monoclinic PNbO₄ in No. 15 | r2SCAN (remark: doubtful) | hole mass (harmonic mean over directions): 2.512 m_e
tetragonal V₈FeCoZn₂ in No. 139 | PBEsol | formation energy: 0.01 eV per atom
monoclinic CrGa in No. 4 | MACE-MPA-0 (machine-learned potential) | volume: 14.1 Å³ per atom [expt.: CrGa (R-3m): volume 13.78 Å³/atom (diffraction)]
rhombohedral BiCrF₆ in No. 148 | TASK | largest spin moment on one atom: 3.020 μB
tetragonal Ca₃PClBr₂ in No. 123 | r2SCAN | mean electron effective mass: 0.43 electron masses
orthorhombic TaWCo₆ in No. 25, -2% equibiaxial strain in (001) | HSE06 (remark: doubtful: the cells may be in different spin or electronic states, so their differences needn't come from the stated change) | net magnetic moment: 0.87 μB per atom
rhombohedral HgCd₃Se₂Te₂ in No. 160, -2% equibiaxial strain in (101̄0) | Stillinger-Weber (force field) | volume: 30.0 Å³ per atom
monoclinic Co₃PtCu₄ in No. 10, -0.8% equibiaxial strain in (001) | r2SCAN | lattice constant a: 5.241 Å | lattice constant b: 2.600 Å | lattice constant c: 7.009 Å | density: 10.89 g/cm³ | mean distance to the nearest neighbour: 2.497 Å | shortest distance from Pt to its first shell of neighbours: 2.581 Å